{"formula": "Hf2Si3C5", "sg": "P3m1", "xc": "PET-OMAD-S+D3(BJ) (machine-learned potential)", "elastic constant C44 [GPa]": 8.47, "Poisson's ratio (Hill average)": 0.379}
{"formula": "InGaAlAs3", "sg": "P3m1", "xc": "PET-MAD-S 1.6+D3(BJ) (machine-learned potential)", "elastic constant C44 [GPa]": 30.52, "Poisson's ratio (Hill average)": 0.271, "Vickers hardness (empirical estimate) [GPa]": 5.219, "longitudinal speed of sound in a polycrystal [km/s]": 4.703, "transverse speed of sound in a polycrystal [km/s]": 2.637, "elastic Debye temperature [K]": 301.7}
{"formula": "InB3N4", "sg": "P3m1", "xc": "SevenNet-l3i5 (machine-learned potential)", "elastic constant C44 [GPa]": 74.12}
{"formula": "FeIr3Ni2", "sg": "P3m1", "xc": "PET-OMat-S (machine-learned potential)", "elastic constant C44 [GPa]": 89.54, "Poisson's ratio (Hill average)": 0.307, "longitudinal speed of sound in a polycrystal [km/s]": 5.161, "transverse speed of sound in a polycrystal [km/s]": 2.725, "elastic Debye temperature [K]": 387.1}
{"formula": "PtSnO2", "sg": "R-3m", "xc": "PET-MAD-S 1.6 (machine-learned potential)", "elastic constant C44 [GPa]": 14.58, "Poisson's ratio (Hill average)": 0.411, "longitudinal speed of sound in a polycrystal [km/s]": 4.187, "transverse speed of sound in a polycrystal [km/s]": 1.631, "elastic Debye temperature [K]": 226.1}
{"formula": "rock salt ZrC", "lab value": "C44 = 160 GPa (rock salt (B1)), Poisson's ratio = 0.2, longitudinal speed of sound = 8.24 km/s (298 K), Debye temperature = 700 K (from elastic constants, per gram-atom basis, average or preferred value)", "xc": "GGA-PBE", "elastic constant C44 [GPa]": 154.3, "Poisson's ratio (Hill average)": 0.204, "longitudinal speed of sound in a polycrystal [km/s]": 8.213, "transverse speed of sound in a polycrystal [km/s]": 5.009, "elastic Debye temperature [K]": 699.0}
{"formula": "BaCaSn2O6", "sg": "P4/mmm", "xc": "SevenNet-l3i5 (machine-learned potential)", "elastic constant C44 [GPa]": 68.00, "Poisson's ratio (Hill average)": 0.262, "longitudinal speed of sound in a polycrystal [km/s]": 6.453, "transverse speed of sound in a polycrystal [km/s]": 3.664, "elastic Debye temperature [K]": 502.5}
{"formula": "Sc2ZnPb", "sg": "P4/mmm", "xc": "PET-OMat-S (machine-learned potential)", "elastic constant C44 [GPa]": 37.73, "Poisson's ratio (Hill average)": 0.365}
{"formula": "Ca2MgF6", "sg": "P-3m1", "xc": "PET-MAD-S 1.6 (machine-learned potential)", "elastic constant C44 [GPa]": 62.52, "Poisson's ratio (Hill average)": 0.328, "longitudinal speed of sound in a polycrystal [km/s]": 6.515, "transverse speed of sound in a polycrystal [km/s]": 3.298, "elastic Debye temperature [K]": 476.8}
{"formula": "ThIrIn", "sg": "P-62m", "xc": "MACE-MPA-0 (machine-learned potential)", "elastic constant C44 [GPa]": 52.37, "Poisson's ratio (Hill average)": 0.357, "longitudinal speed of sound in a polycrystal [km/s]": 3.667, "transverse speed of sound in a polycrystal [km/s]": 1.731, "elastic Debye temperature [K]": 204.3}
{"formula": "CsCl-type AgSc", "xc": "GGA-PBE", "elastic constant C44 [GPa]": 43.80, "Poisson's ratio (Hill average)": 0.344, "longitudinal speed of sound in a polycrystal [km/s]": 4.376, "transverse speed of sound in a polycrystal [km/s]": 2.136, "elastic Debye temperature [K]": 262.1}
{"formula": "PdNi", "sg": "P-3m1", "xc": "EAM (force field)", "elastic constant C44 [GPa]": 38.11, "Poisson's ratio (Hill average)": 0.355, "longitudinal speed of sound in a polycrystal [km/s]": 4.531, "transverse speed of sound in a polycrystal [km/s]": 2.150, "elastic Debye temperature [K]": 304.7}
{"formula": "Li2Sr2Mg2O5", "sg": "P-3m1", "xc": "rigid-ion Morse (force field)", "elastic constant C44 [GPa]": 65.53}
{"formula": "CoPt3Ni2Si3", "sg": "P3m1", "xc": "MACE-MPA-0 (machine-learned potential)", "elastic constant C44 [GPa]": 5.85, "Poisson's ratio (Hill average)": 0.444}
{"formula": "SnCSi14", "sg": "P-42m", "xc": "GGA-PBEsol", "elastic constant C44 [GPa]": 71.13, "Poisson's ratio (Hill average)": 0.253, "Vickers hardness (empirical estimate) [GPa]": 8.635, "longitudinal speed of sound in a polycrystal [km/s]": 7.813, "transverse speed of sound in a polycrystal [km/s]": 4.494, "elastic Debye temperature [K]": 554.9}
{"formula": "Ga2PAs", "sg": "R3m", "xc": "GFN1-xTB (tight binding)", "elastic constant C44 [GPa]": 29.95, "Poisson's ratio (Hill average)": 0.273, "Vickers hardness (empirical estimate) [GPa]": 5.070, "longitudinal speed of sound in a polycrystal [km/s]": 4.948, "transverse speed of sound in a polycrystal [km/s]": 2.765, "elastic Debye temperature [K]": 321.4}